First-principles data

When C14H14O2S2 (P-1) is measured, the volume is 10.43 Å³/atom (298 K, diffraction).
Q: What does r²SCAN+rVV10 give for C$_{14}$H$_{14}$O$_2$S$_2$ in P$\bar{1}$?
A: The volume per atom is 9.7 Å^3/atom.

Q: What does r²SCAN+U+rVV10 give for LiAgCuBr4 in Imma?
A: The volume per atom is 23.1 Å^3/atom.